DFT results

Experimentally, CaZrO3 (Pnma) has a volume of 12.87 Å³/atom (diffraction). According to MACE-MPA-0 (machine-learned potential), orthorhombic calcium zirconate has a volume of 13 Å³ per atom.

At the r2SCAN level, LaAu4Sn (F-43m) shows a formation energy of -0.5 eV per atom.

At the PBEsol level, manganese(II) fluoride (I4/mmm) shows a magnetic moment of 0.0 μB per atom.

At the PBEsol level, InBiCa2S5 (Cmc2_1) (at 2 GPa) shows an electron effective mass of 0.27 electron masses.

At the r2SCAN+SOC level, ordered In0.625Ga0.375P (C2/m) shows a volume of 19 Å³ per atom.

At the LDA level, filled β-cristobalite-type CsTaN2 (Fd-3m) shows a bulk modulus of 115 GPa.

According to r2SCAN, GaFe6Ta (P4/mmm) (uniaxial strain ∥ [001]: +1.5%) has a density of states within about 0.2 eV of the Fermi level of 0.451 states/eV per atom, a spin polarisation near the Fermi level of -51.87 % and a largest spin moment on one atom of 2.386 μB.

According to PBEsol, SnCd2Se3 (P-3m1) has a density of states within about 0.2 eV of the Fermi level of 0.124 states/eV per atom.